formula & space group & system & experimental value & method & remark & computed smallest direct gap [eV] \\
\hline
stannite Cu₂CdSnS₄ & I4̄2m & - & band gap 1.24 eV (stannite, 300 K, direct, average or recommended value) & hybrid DFT (HSE06) & - & 1.193 \\
SnH & R-3m & - & - & AK13 & - & 0.394 \\
H5NCl2 & Imm2 & - & - & DFT (LDA) & - & 5.759 \\
ZnSbP & I2₁2₁2₁ & - & - & hybrid DFT (HSE06) & - & 1.553 \\
GaAl3BP5 & R3m & - & - & r2SCAN+SOC & - & 1.154 \\
Cs₂Cd₂SPo₂ & C2/m & uniaxial strain ε = +2% along [001] & - & mBEEF & - & 1.363 \\
Mg₃ZnSe₂Te₂ & R3m & - & - & DFT-PBEsol & - & 1.277 \\
LaTiTaO₆ & P3̄1c & biaxially strained by +1% in the (0001) plane & - & optB88-vdW & - & 3.495 \\
Sc₃CuO₆ & P1̄ & - & - & M06-2X & - & 5.723 \\
NaGaSe₂ & I4̄2d & - & - & B1WC & - & 2.796 \\
LiSc₂TaO₆ & R3 & biaxially strained by +2.25% in the (0001) plane & - & QSGW & - & 7.504 \\
SrZnO₂ & R3̄m & biaxially strained by +2% in the (101̄0) plane & SrZnO2 (Pnma): band gap 3.95 eV (nanostructure, optical absorption edge) & r2SCAN+D4 & - & 3.339 \\
ScPS₂ & Cm & - & - & DFT-PBEsol & - & 0.943 \\
Cs2GeCl5Br & I4mm & -0.8% uniaxial strain along [110] & - & vdW-DF2 & - & 0.934 \\
In₂GaP₂As & I4̄m2 & (001) biaxial strain, ε∥ = +3%, ε⊥ = 0 & - & r2SCAN50 & - & 2.870 \\
B₄P₂NSb & P4̄m2 & - & - & MS0 & doubtful: the gap is so narrow that the bands may be crossed or inverted & 0.075 \\
HfPtS2Se2 & C2/m & - & - & DFT (r2SCAN) & - & 0.813 \\
InGaAl2N4 & R-3m & -3% uniaxial strain along [0001], other dimensions held & - & hybrid DFT (HSE06) & - & 3.964 \\
Se & C2/m & at 2 GPa & Se (P3221) at ambient pressure: smallest direct gap 1.95 eV (at an unstated temperature) & HSE06+D3(BJ) & doubtful: the gap is so narrow that the bands may be crossed or inverted & 0.633 \\
Mg2ZnO3 & Cc & -1.2% biaxial strain in the (001) plane & - & r2SCAN+D4 & - & 3.120 \\
BaWSe₄ & I4₁/amd & biaxially strained by -1% in the (001) plane & - & DD-RSH-CAM & - & 2.192 \\
RbAgBr₂ & R3̄m & using the RbKBr₂ cell parameters & - & r2SCAN0+SOC & - & 4.375 \\
Cs₂AgAuTiS₄ & C222 & at 2 GPa & - & HISS+SOC & - & 2.990 \\
Sc₄SnO₈ & C2/m & - & - & DD-r2SCANH & - & 6.954 \\
LaHS₂ & P2₁/m & - & - & HISS & - & 3.772 \\
GaAlAs2 & Pmm2 & - & - & mBJ & - & 2.037 \\
cubic CaSiO3 perovskite & Pm-3m & +2% uniaxial strain along [001] & - & DSH & - & 8.171 \\
Sc2S3 & C2/m & -1.5% uniaxial strain along [010] & unstrained Sc2S3 (Fddd): band gap 2.8 eV & DD-r2SCANH & - & 2.494 \\
SrNbNO₂ & I4cm & +1% [110] uniaxial strain, lateral dimensions fixed & unstrained SrNbNO2 (alloy, I4/mcm): band gap 1.9 eV (optical absorption edge) & DFT-PBEsol & - & 1.199 \\
Mg₂CdZnO₄ & P4̄m2 & at 2 GPa & - & GW (G₀W₀@r2SCAN) & - & 3.299 \\
ordered Sn₀.₅Si₀.₅O₂ & Pmn2₁ & - & - & hybrid DFT (HSE06) & - & 3.997 \\
ordered BaS₀.₅Te₀.₅ & R3m & - & - & HSE12s & - & 2.683 \\